C2HgN2S2 (P21/c) by r²SCAN+D3(BJ) => volume 19.2 A^3/atom; vs expt.: C2HgN2S2 (C2/m): volume = 20.12 Å³/atom (diffraction)
GeBi<sub>2</sub>Te<sub>4</sub> (R-3m, rhombohedral), [0001] axis strained uniaxially by -0.5% by rVV10 => volume 33.8 A^3/atom; vs expt.: unstrained GeBi2Te4 (R-3m): volume = 29.61 Å³/atom (diffraction)
NiAg4Cu2 (I4/mmm) by r2SCAN => volume 15.7 A^3/atom
Bi2S2Se (R-3m), +1.6% uniaxial strain along [1-100] by rVV10 => volume 28.0 A^3/atom
Al<sub>3</sub>PAs<sub>2</sub> (I-4m2, tetragonal) by PBEsol+D3(BJ) => volume 21.6 A^3/atom
RhPtGe (F-43m, cubic) by optB86b-vdW => volume 16.0 A^3/atom
AgPt (P4/nmm) by PBEsol => volume 15.7 A^3/atom
AgCuIn2Te4 (I-42m) by HSE06 => volume 32.3 A^3/atom
CaO<sub>2</sub> (Immm, orthorhombic) by SCAN => volume 12.7 A^3/atom
FeN2 (Pnnm) by SCAN+rVV10 (remark: doubtful: it relaxed to a cell whose proportions differ from the given one's by over 8%) => volume 8.0 A^3/atom
FeCoPt<sub>2</sub>Ni<sub>4</sub> (C222, orthorhombic) by HISS => volume 13.1 A^3/atom
HfV<sub>2</sub>C<sub>3</sub> (P-3m1, trigonal) by LAK => volume 10.3 A^3/atom
Ga<sub>4</sub>N<sub>3</sub>P (P-43m, cubic) by r²SCAN+D3(BJ)-ATM => volume 13.3 A^3/atom
Sn<sub>2</sub>Ge<sub>5</sub>Si (P3m1, trigonal), [0001] axis strained uniaxially by +3% by LDA => volume 24.7 A^3/atom
SrLuAgS<sub>3</sub> (Cmcm, orthorhombic) by r2SCAN => volume 22.4 A^3/atom
RhP (P6<sub>3</sub>/mmc, hexagonal) by PBEsol => volume 14.2 A^3/atom
Cd3Hg2Zn3S8 (P3m1), -2% biaxial strain in the (0001) plane by PET-MAD-S 1.6+D3(BJ) (machine-learned potential) => volume 22.4 A^3/atom
AgBaOH (P4/nmm, tetragonal) by PBEsol => volume 15.5 A^3/atom
chalcopyrite ZnGeAs<sub>2</sub> (I-42d, tetragonal) by r2SCAN => volume 22.5 A^3/atom; vs expt.: volume = 22.40 Å³/atom (diffraction)
HfAlC<sub>2</sub> (P4/mmm, tetragonal), [001] axis strained uniaxially by -2.4% by HSE06 => volume 11.3 A^3/atom
RbTaF<sub>6</sub> (Fm-3m, cubic) by vdW-DF-C09 => volume 24.3 A^3/atom
Ti<sub>3</sub>MoC<sub>2</sub>N<sub>2</sub> (P4mm, tetragonal) by r2SCAN => volume 9.9 A^3/atom
CaIrSn (P4/nmm), +1.5% biaxial strain in the (001) plane by PET-OMat-S (machine-learned potential) => volume 24.0 A^3/atom
HgZnSSe (Cm, monoclinic) by PBEsol => volume 23.7 A^3/atom
AgTlSe2 (C2/m) by GAM (remark: doubtful: this method may have relaxed the cell to another structure than the given one) => volume 27.4 A^3/atom; vs expt.: AgTlSe2 (P-31m): volume = 28.01 Å³/atom (diffraction)
GeSi<sub>3</sub> (Cmcm, orthorhombic), -0.75% isotropic strain within the (001) plane by PET-MAD-S 1.6 (machine-learned potential) => volume 20.5 A^3/atom
Ag4BC (P4/mmm) by PBEsol => volume 14.1 A^3/atom
Ca<sub>3</sub>Al<sub>2</sub>Se<sub>6</sub> (R3, rhombohedral) by BLYP => volume 31.3 A^3/atom
Ge<sub>2</sub>STe<sub>3</sub> (Cm, monoclinic) by BEEF-vdW => volume 38.7 A^3/atom
Zr2PdSb3 (P-4m2) by PBEsol => volume 21.8 A^3/atom
AuPd2In (P4/mmm) by LDA => volume 15.9 A^3/atom
LaAlTe<sub>2</sub> (Pm, monoclinic), [001] axis strained uniaxially by -1.2% by PET-OMat-S (machine-learned potential) => volume 29.4 A^3/atom